Simulation summary

Experimentally, ZnSnO3 (R3c) has a band gap of 3.4 eV. Within evGW0, LiNbO3-type zinc tin trioxide in R3c is found to have a calculated band gap of 3.92 eV.
Ba2CdS3 in Pnma was studied in hybrid DFT (HSE06), where its calculated band gap equals 3.17 eV.
Within hybrid DFT (HSE06), CuCd2GaSe2S2 in Cm is found to have a calculated band gap of 1.09 eV.
Within r²SCAN+U, Pr2MnTiO6 in P21/c (remark: 4f levels left out) is found to have a calculated band gap of 2.21 eV.
Within hybrid DFT (HSE06), La2ZnNiO6 in R-3 is found to have a calculated band gap of 2.15 eV.
Within HSE06+D3, cesium tetrafluoridobromate(III) (CsBrF4) in Immm is found to have a calculated band gap of 5.36 eV.
Within DD-r²SCANH with spin-orbit coupling, Ti3GeO8 in C222 is found to have a calculated band gap of 4.42 eV.
Cu2CdGeTe3Se in Cm was studied in r²SCAN+rVV10 (remark: without spin-orbit coupling), where its calculated band gap equals 0.10 eV.
MgSbF5 in P21/c was studied in hybrid DFT (HSE06), where its calculated band gap equals 5.60 eV.
Ba2Mg2Sb3 in C2/m was studied in hybrid DFT (HSE06), where its calculated band gap equals 0.72 eV.
When Mg0.2Zn0.8O (wurtzite, P63mc) is measured, the band gap is 3.58 eV (film, 300 K, UV-Vis transmittance and reflectance). Within r²SCANh, MgZn4O5 in Cmc21 is found to have a calculated band gap of 2.65 eV.
Within DFT (r2SCAN), Sc3TiPd4 in P4/mmm is found to have a calculated band gap of 0.00 eV.
Ag2ZnGeTe4 in I-4 was studied in hybrid DFT (HSE06), where its calculated band gap equals 0.87 eV.
Within hybrid DFT (HSE06), In2Ga3As3S3 in P31m is found to have a calculated band gap of 1.63 eV.
Within DFT (r2SCAN), Li4MgAu in P3m1 is found to have a calculated band gap of 0.00 eV.
Within GW (G0W0@r²SCAN), BaLaGaO4 in P212121 (start: r²SCAN) is found to have a calculated band gap of 6.28 eV.